Simulation summary

Crystal & Symmetry & Theory & Remark & ΔHf [eV atom⁻¹] & experiment \\
\hline
YPdAs & P6₃mc & TPSS & - & -1.19 & - \\
TiHf₄ & R-3m & PBEsol & - & 0.16 & - \\
Mg₂Pd₃Ga & P-3m1 & OFR2 & - & -0.68 & - \\
MgCd₂HgTe₄ & Amm2 & r²SCAN & - & -0.59 & - \\
LiNbS₃ & R3c & MS2 & - & -0.94 & - \\
Cr₃MnIn₂ & P4mm & PBEsol & doubtful & 0.25 & - \\
Ag₃Al₅ & Amm2 & MACE-MPA-0 (machine-learned potential) & - & -0.03 & - \\
BaMgC₂O₆ & R-3 & HSE06 & - & -2.25 & BaMgC2O6 (R-3c): formation enthalpy -2351 kJ/mol (298.15 K, temperature dependence of the solubility product) \\
CuHg2AlTeS3 & P1 & MACE-MPA-0 (machine-learned potential) & - & -0.40 & - \\
Ca₃V₂O₈ & C2/m & vdW-DF-C09 & - & -3.14 & Ca3V2O8 (R3c): formation enthalpy -3782.5 kJ/mol (298 K) \\
TaWSe₃S & Pm & rVV10 & - & -0.69 & - \\
SiGe₂P₃ & P-1 & SCAN+rVV10 & - & -0.05 & - \\
ScInAl2N4 & P2/m & r²SCAN & - & -1.16 & - \\
Cd₄SSe₂Te & Cmmm & HSE06 & - & -0.54 & - \\
RbKSb₂F₈ & C2 & AM05 & doubtful: it includes the strain energy of another functional's geometry & -2.51 & - \\
BiIn3Se6 & Pm & HSE06+D3(BJ) & - & -0.57 & - \\
Hg2Zn2Se3Te & R3m & PET-OMAD-S (machine-learned potential) & - & -0.35 & - \\
BaTa2O6 & P4/mmm & RPA@r2SCAN & - & -3.17 & - \\
NaBa₂AgBr₆ & R3 & r2SCAN+D3(BJ)-ATM & doubtful: it includes the strain energy of another functional's geometry & -2.08 & - \\
CuGaGe & P4/nmm & LDA & - & 0.00 & - \\
YHf2N3 & P-3m1 & PET-OMat-S (machine-learned potential) & - & -1.84 & - \\
Pt₄Rh₆LiAu & I4/mmm & vdW-DF & doubtful: it includes the strain energy of another functional's geometry & 0.05 & - \\
SiGeN2O & P21 & BLYP & doubtful: it includes the strain energy of another functional's geometry & -0.98 & - \\
TaPtAl & F-43m & SevenNet-0 (machine-learned potential) & - & -0.65 & - \\